Calculated properties

BiAlO<sub>2</sub>S (P4mm, #99); hybrid DFT (HSE06) (remark: without LO-TO splitting); top optical phonon 577 cm-1
Ta<sub>2</sub>Li (P2<sub>1</sub>/m, #11), at 5 GPa; r2SCAN+SOC; volume 17 Å³/atom
ordered Na<sub>0.25</sub>K<sub>0.75</sub>Br (Cmmm, #65); DFT (r2SCAN); energy of formation -2.0 eV/atom
KCd<sub>2</sub>InTe<sub>4</sub> (I-42m, #121); MS1; hole mass (harmonic mean over directions) 0.387 m_e
VCu (Pm-3m), on the lattice of VRu; HISS; calculated band gap 0.0 eV
CaSc2Pt3 (P4/mmm); HSE12s+SOC; calculated band gap 0.0 eV
AuZrAsO<sub>5</sub> (C2/c, #15); r2SCAN0+SOC; calculated smallest direct gap 4.211 eV
ordered SnS<sub>0.5</sub>Se<sub>1.5</sub> (Pm, #6); DD-RSH-CAM+SOC; calculated smallest direct gap 1.628 eV
Mg<sub>3</sub>Pd<sub>2</sub>In (P4/mmm, #123); MACE-MPA-0 (machine-learned potential) (remark: without LO-TO splitting); top optical phonon 266 cm-1
Mg<sub>2</sub>Y (Fd-3m, #227); DFT (r2SCAN); volume 26 Å³/atom; vs experiment: Mg2Y (P63/mmc): volume = 25.65 Å³/atom (diffraction)
ordered Ba<sub>0.5</sub>Sr<sub>0.5</sub>Mg<sub>2</sub>As<sub>2</sub> (C2/m, #12); DFT (PBEsol); hole mass (harmonic mean over directions) 0.249 m_e; shear modulus (Hill average) 35.86 GPa; Young's modulus (Hill average) 86.81 GPa; highest zone-centre vibration of the computed cell 304.2 cm⁻¹; energy of mixing from BaMg2As2 and SrMg2As2 in the P-3m1 structure 4.779 meV/atom; Poisson's ratio (Hill average) 0.210
K<sub>2</sub>YInO<sub>4</sub> (P2/m, #10); r2SCANh; calculated smallest direct gap 4.139 eV
In<sub>4</sub>BP<sub>4</sub>Sb (R3m, #160), at 3 GPa; MACE-MPA-0 (machine-learned potential); volume 24 Å³/atom
In2AlSb3 (P3m1), on the lattice of In2GaSb3; DFT (r2SCAN) (remark: without LO-TO splitting); top optical phonon 317 cm-1
Mo<sub>3</sub>In (P4/mmm, #123); SOGGA; density of states within about 0.2 eV of the Fermi level 0.672 states/eV per atom; mean Fermi velocity 3.239 10⁵ m/s; shear modulus (Hill average) 81.00 GPa; Young's modulus (Hill average) 213.1 GPa; elastic constant C11 274.3 GPa; elastic constant C12 171.4 GPa
Hf<sub>3</sub>Si<sub>3</sub>N<sub>8</sub> (R-3m, #166); HISS+SOC; calculated smallest direct gap 3.465 eV; hole mass (harmonic mean over directions) 0.624 m_e; shear modulus (Hill average) 108.5 GPa; Young's modulus (Hill average) 286.9 GPa; elastic constant C11 417.8 GPa; elastic constant C12 203.5 GPa
RuPdO<sub>2</sub> (R-3m, #166); AM05; volume 11 Å³/atom
Zr<sub>2</sub>PtS<sub>4</sub>Se<sub>2</sub> (P3m1, #156); vdW-DF3-opt1; volume 22 Å³/atom
CaBiSe<sub>3</sub> (C2/m, #12), on the lattice of BaBiSe3; DFT (r2SCAN); lowest optical phonon at the zone centre (negative if imaginary) -47.80 cm⁻¹
Ti<sub>3</sub>TaC<sub>2</sub> (R-3m, #166); MACE-MPA-0 (machine-learned potential) (remark: without LO-TO splitting); top optical phonon 631 cm-1
MgZrN2 (I41/amd), -3% biaxial strain in the (001) plane; AM05; volume 11 Å³/atom
NbAu<sub>4</sub> (I4/m, #87), -2.4% uniaxial strain along [001], other dimensions held; hybrid DFT (HSE06); calculated band gap 0.0 eV
AuSnSb (P3m1, #156), at 6 GPa; DFT (r2SCAN); lattice constant a 3.998 Å; lattice constant c 5.013 Å; density 10.47 g/cm³; mean distance to the nearest neighbour 2.756 Å; shortest distance from Sb to its first shell of neighbours 2.755 Å; longest distance from Sb to its first shell of neighbours 2.755 Å
KZn2InSe4 (I222); DFT (r2SCAN) (remark: doubtful); hole mass (harmonic mean over directions) 0.873 m_e
Mg3CdSe4 (P-43m); r2SCAN+rVV10; energy of mixing from MgSe and CdSe in the F-43m structure 0.838 meV/atom
LaFe<sub>2</sub>Ge<sub>2</sub> (I4/mmm, #139), +1.6% uniaxial strain along [100]; MACE-MPA-0 (machine-learned potential); volume 18 Å³/atom
Nb<sub>2</sub>Au (P-1, #2); hybrid DFT (HSE06); volume 18 Å³/atom
W<sub>3</sub>Ru (Immm, #71), on the lattice of V3Ru; DFT (r2SCAN); mean distance to the nearest neighbour 2.544 Å; mean distance from the W site to its 8 nearest neighbours 2.569 Å
Pt2NiZn (Cmmm); rSCAN; energy of formation -0.4 eV/atom
Be<sub>3</sub>Zn<sub>2</sub>O<sub>5</sub> (R3m, #160); MACE-MPA-0+D3(BJ) (machine-learned potential); bulk modulus 168 GPa
ordered Cd<sub>0.75</sub>Mg<sub>0.25</sub>S<sub>0.75</sub>Se<sub>0.25</sub> (R3m, #160); DFT (LDA); mean electron mass 0.14 m_e
Cd3HgZn2Se6 (Cm); DFT (PBEsol); transverse speed of sound in a polycrystal 1.752 km/s; elastic Debye temperature 197.6 K